Calculated properties

When Ti incorporated on the Ga sublattice (TiGa) in rhombohedral LaGaO3 (25% Ti) is calculated with HSE06, the calculated largest energy gap near the Fermi level is 3.193 eV, the calculated occupied-unoccupied gap is 2.588 eV, the net spin magnetization integrated over the cell is 1 Bohr magnetons and the maximum site-projected spin moment is 0.724 Bohr magnetons. Experimentally, undoped LaGaO3 (Pnma) has a band gap of 4.4 eV.
We ran r2SCAN on a neutral Al-on-Sc antisite (site 1 of 3) in Sc4In3AlN8 [Pmm2] (32-atom cell) and found that its average outward displacement of the defect's nearest neighbors is -0.072 Å and its displacement d_max of the most displaced host atom is 0.166 Å.
We ran HSE12s on a (11-20)-oriented surface of SrCaAu2Zn2 [#164] (6.8 Å film) and found that its calculated energy gap is 0.0 eV.
We ran r2SCAN on a (010)-oriented surface of SrAu2SnS4 [#23] (15.2 Å film) and found that its average nearest-neighbor distance is 2.420 Å, its geometric slab thickness excluding atomic radii is 14.60 Å and its minimum distance between any two atoms is 2.314 Å.
When CaSnN2 [#166] is calculated with PET-OMAD-S (machine-learned potential), the bulk modulus B is 149 GPa.
We ran PBEsol on a (110)-cut slab of InMnI3 (about 8 Å thick (on the ordered crystal's own axes), with Br for the outermost I) (remark: doubtful: the result may have an error that comes from the set-up or the analysis) and found that its maximum site-projected spin moment is 4.220 Bohr magnetons.
When the neutral N vacancy (VN) (site 1 of 6) in YSc4InN6 [#156] (36-atom cell, from the pure elements) is calculated with r2SCAN, the E_form is 3.7 eV.
We ran HSE06 on CaBiO3 [#14] and found that its calculated smallest direct gap is 2.458 eV.